First-principles data

GGA-PBEsol run on La2 O6 W1 [I4̄2m, no. 121], biaxially strained by -1% in the (001) plane finished: volume = 16.2 Å³ per atom [measured: unstrained La2 O6 W1 (Pmn21): volume = 15.04 Å³/atom (298 K, diffraction)]
CHGNet 0.3.0 (machine-learned potential) run on ZnRh2O4 [Fd-3m], +2% biaxial strain in the (001) plane finished: volume = 11.7 Å³ per atom [measured: unstrained ZnRh2O4 (Fd-3m): volume = 11.12 Å³/atom (diffraction)]
PBE+D4+SOC run on cubic LaAlO₃ [Pm3̄m, no. 221], under an applied pressure of 6 GPa finished: volume = 10.5 Å³ per atom [measured: LaAlO3 (Pm-3m) at ambient pressure: volume = 11.08 Å³/atom (diffraction)]
GGA-PBE run on Hf1 O4 V1 [P2₁, no. 4] finished: volume = 11.4 Å³ per atom
PBE+U run on O9 P2 Sr2 V1 [Cc, no. 9] finished: volume = 12.5 Å³ per atom
GGA-PBEsol run on Fe2 S4 Zn1 [Fd3̄m, no. 227] finished: volume = 15.4 Å³ per atom
DFT-LDA run on Cl1 P1 Sb2 [P3m1, no. 156] finished: volume = 24.6 Å³ per atom
SevenNet-l3i5 (machine-learned potential) run on Br4 Fe1 K1 [P4/mmm, no. 123] finished: volume = 33.4 Å³ per atom
SevenNet-l3i5 (machine-learned potential) run on LaScNb2O8 [C2] finished: volume = 12.8 Å³ per atom
GGA-PBEsol run on O5 Sb2 [P2₁/c, no. 14], biaxially strained by -0.8% in the (100) plane finished: volume = 11.4 Å³ per atom [measured: unstrained O5 Sb2 (C2/c): volume = 11.37 Å³/atom (diffraction)]
PBE+D3(BJ) run on ZrSe2 [Pa-3] finished: volume = 23.8 Å³ per atom
GFN1-xTB (tight binding) run on ZrWS4 [P2/m], at 1.5 GPa (remark: doubtful: it relaxed to a cell whose proportions differ from the given one's by over 8%) finished: volume = 18.4 Å³ per atom
PET-OMAD-S+D3(BJ) (machine-learned potential) run on B2 N1 P1 [P6̄m2, no. 187] finished: volume = 13.1 Å³ per atom
GGA-PBE run on BiAlO3 [R3m], -3% biaxial strain in the (0001) plane finished: volume = 10.9 Å³ per atom
MACE-MPA-0 (machine-learned potential) run on MgMn3F8 [Immm] finished: volume = 13.4 Å³ per atom
r²SCAN run on ordered Ge₀.₆₂₅Si₀.₃₇₅ [P3m1, no. 156] finished: volume = 21.7 Å³ per atom